First-principles data

Within r2SCAN+D3(BJ), wurtzite aluminum arsenide is found to have a calculated smallest direct gap of 2.281 eV. When AlAs (zinc blende, F-43m) is measured, the smallest direct gap is 3.03 eV (300 K).

Within RPBE+D3, GaBiO4 in P3121 is found to have an electron effective mass of 0.44 electron masses.

ZnSnO2 in P4mm was studied in PBEsol+D3(BJ) (remark: without LO-TO splitting), where its highest zone-center phonon equals 538 cm⁻¹.

MgZnSnGeO6 in R3 (at 6 GPa) was studied in HSE06@PBE, where its calculated band gap equals 4.4 eV.

GdRh3B in Pm-3m (+4.5% shear strain between [110] and [001]) was studied in GGA-PBEsol, where its mean distance to the nearest neighbour equals 2.245 Å, its shortest distance from Rh to its first shell of neighbours equals 2.082 Å and its longest distance from Rh to its first shell of neighbours equals 2.082 Å.

Within GGA-PBE, RuCoNiSi6 in Imm2 (+0.5% biaxial strain in the (001) plane) is found to have a volume of 14 Å³ per atom.

enargite-type copper thiophosphate was studied in SevenNet-l3i5+D3(BJ) (machine-learned potential), where its formation energy equals -0.4 eV per atom.

WMoSe4 in Pmma (-0.5% biaxial strain in the (001) plane) was studied in PBE+D3(BJ), where its lattice constant a equals 12.70 Å, its lattice constant b equals 3.262 Å, its lattice constant c equals 5.688 Å, its density equals 8.398 g/cm³, its mean distance to the nearest neighbour equals 2.527 Å and its shortest distance from Mo to its first shell of neighbours equals 2.525 Å.

Within GGA-PBEsol, anatase-type stannic oxide is found to have a bulk modulus of 152 GPa. Experiment gives SnO2 (P42/mnm) a bulk modulus of 212.3 GPa (single crystal, 298 K, ultrasonic pulse superposition).

Within GGA-PBE, Si6C5Ge in Cm is found to have a density of states within about 0.4 eV of the Fermi level of 0.101 states/eV per atom.

Within DFT-LDA, Ge2Y2Te5 in P-3m1 is found to have a volume of 29 Å³ per atom.

WSiC2 in P63mc (-1.5% uniaxial strain along [11-20]) was studied in GGA-PBE, where its lattice constant a equals 3.109 Å, its lattice constant c equals 11.29 Å, its density equals 8.375 g/cm³, its mean distance to the nearest neighbour equals 1.934 Å, its shortest distance from W to its first shell of neighbours equals 2.029 Å and its longest distance from W to its first shell of neighbours equals 2.140 Å.

Cs2Mn6O13 in C2/m was studied in PBE+U, where its formation energy equals -1.7 eV per atom.

MnHgSSe in P3m1 was studied in GGA-PBE, where its magnetic moment equals 1.2 μB per atom.

BiTaS2 in R-3m was studied in GGA-PBE, where its density equals 9.214 g/cm³, its mean distance to the nearest neighbour equals 2.716 Å, its lattice constant a equals 4.348 Å, its lattice constant c equals 14.99 Å and its mean distance from the Bi site to its 6 nearest neighbours equals 3.131 Å.

Within SevenNet-0 (machine-learned potential), CdZnS2 in P3m1 is found to have a formation energy of -0.7 eV per atom.

GdPt2AgZn2 in Imm2 (+2.4% biaxial strain in the (001) plane) was studied in PET-OMat-S (machine-learned potential), where its energy relative to the unstrained cell equals 9.516 meV/atom and its mean in-plane stress, positive in tension equals 3.267 GPa.

HfSnS2Se2 in P3m1 was studied in rVV10, where its elastic constant C33 equals 37.98 GPa, its elastic constant C44 equals 8.50 GPa and its Poisson's ratio (Hill average) equals 0.260.

Within GGA-PBE, IrOTe in P3m1 is found to have a bulk modulus of 59 GPa.

Within PBE0@PBE, Zr3GeO8 in I-42m is found to have a calculated band gap of 6.8 eV.

Within SevenNet-0+D3(BJ) (machine-learned potential), InAlPAs in P3m1 (-1% biaxial strain in the (0001) plane) is found to have a lowest optical phonon at the zone centre (negative if imaginary) of 63.86 cm⁻¹.

cadmium metastannate in R32 (+0.8% biaxial strain in the (11-20) plane) was studied in GGA-PBEsol, where its energy relative to the unstrained cell equals 0.883 meV/atom and its mean in-plane stress, positive in tension equals 1.505 GPa.

C40 chromium disilicide in P6222 (at 4.5 GPa) was studied in GGA-PBEsol, where its volume equals 11 Å³ per atom. In experiments on CrSi2 (P6422) at ambient pressure, the volume is 12.02 Å³/atom (diffraction).

Within r²SCAN, NbWO4 in Cmmm is found to have a volume of 11 Å³ per atom.